Compound; Symmetry; Case; Functional; Remark; Result; experiment
zirconium ruthenium carbide ZrRu3C; Pm-3m; -; DFT-PBEsol; without LO-TO splitting; maximum zone-center phonon frequency (no LO-TO splitting) 546 cm^-1; -
LiBiZr2O6; P4/mmm; -; DFT-PBE; -; theoretical minimum direct energy gap 2.402 eV; -
Sn2PtS4Se2; -; sheet, +0.8% biaxial strain in its plane; HSE06@PBE; -; electron affinity 4.67 eV; -
WSeTe; R3m; -; DFT-HSE06; -; theoretical minimum direct energy gap 1.915 eV; -
ordered Ta0.25Nb0.75N; Imm2; ε_biax = +2.4% in the (001) plane; DFT-PBEsol; -; "a-axis lattice constant 3.026 Å; unit cell dimension b 11.30 Å; unit-cell parameter c 5.042 Å; density 9.932 g cm⁻³; mean NN distance 2.198 Å; minimum first-shell distance around Nb 2.201 Å"; -
YSeH; P-6m2; -; DFT (LDA); -; hole effective mass (harmonic mean over directions) 0.198 mₑ; -
lanthanum yttrium scandium oxide LaYSc2O6; P-3m1; ε_biax = +0.75% in the (0001) plane; DFT (LDA); -; V/N 13.7 Å^3/atom; -
cadmium monoxide; P42/mnm; -; DFT-PBEsol; -; V/N 17.0 Å^3/atom; CdO (Fm-3m): volume = 12.95 Å³/atom (diffraction)
manganese bismuth telluride MnBi2Te4; -; sheet; DFT-r2SCAN; -; electron affinity 4.00 eV; -
SnCSi6; P-42m; -; rev-vdW-DF2; -; V/N 19.0 Å^3/atom; -
strontium magnesium tetrafluoride; Cmc21; -; DFT-PBE; -; theoretical minimum direct energy gap 6.768 eV; -
InBSb2; P3m1; -; r2SCAN+SOC; -; V/N 26.0 Å^3/atom; -